ordered Zr0.25Ti0.75O2 (space group P2/m), (010) biaxial strain, ε_∥ = -3%, ε_⊥ = 0
functional: SCAN
theoretical electronic band gap: 2.50 eV

lead tin tetrafluoride (PbSnF4) (space group R-3m)
functional: HSE06@PBE
theoretical electronic band gap: 4.44 eV
measured: PbSnF4 (fluorite, Fm-3m): band gap 3.5 eV (quenched to room temperature)

W3ReS6Se2 (space group P3m1)
functional: GGA-PBE
theoretical electronic band gap: 0.00 eV

gamma-CuBr (space group F-43m), +2% biaxial strain in the (111) plane, other dimensions held
functional: GW (G0W0@PBE)
theoretical electronic band gap: 1.16 eV
measured: unstrained CuBr (sphalerite, F-43m): band gap 2.96 eV (298 K)

CuIn2 (space group P-3m1)
functional: GGA-PBE
theoretical electronic band gap: 0.00 eV

rutile germanium(IV) oxide
functional: WC
theoretical electronic band gap: 1.54 eV
measured: band gap 4.68 eV (rutile, 10 K, optical absorption)

GaBN2 (space group P-4m2)
functional: GW (G0W0@LDA)
theoretical electronic band gap: 4.57 eV

sodium hydride (NaH) (space group Fm-3m)
functional: HSE
theoretical electronic band gap: 4.81 eV

ordered Ge0.7Si0.3 (space group R3m), uniaxial strain ε = +1.5% along [0001]
functional: HSE
theoretical electronic band gap: 0.89 eV

beta-trisilicon tetranitride
functional: r²SCAN
theoretical electronic band gap: 4.98 eV
measured: Si3N4 (amorphous): band gap 5.0 eV (298 K)

CdHgZn2Se4 (space group P3m1), under biaxial strain of +3% in the (0001) plane
functional: PBE0
theoretical electronic band gap: 1.53 eV

ordered InP0.25As0.75 (space group Amm2)
functional: B3PW91
theoretical electronic band gap: 0.89 eV

MgHgZnTe3 (space group Imm2), -2% uniaxial strain along [010]
functional: PBEsol+U
theoretical electronic band gap: 0.68 eV

CuAu-ordered GaP0.5As0.5
functional: GW (G0W0@PBE)
theoretical electronic band gap: 1.54 eV
measured: GaP0.5As0.5 (alloy, F-43m): band gap 2.0 eV (300 K)

Na4BaS2Br2 (space group P4/mmm), on the lattice of Na4BaS2I2
functional: GGA-PBE
theoretical electronic band gap: 2.00 eV

In3AlB2N6 (space group P31m)
functional: LDA
theoretical electronic band gap: 0.92 eV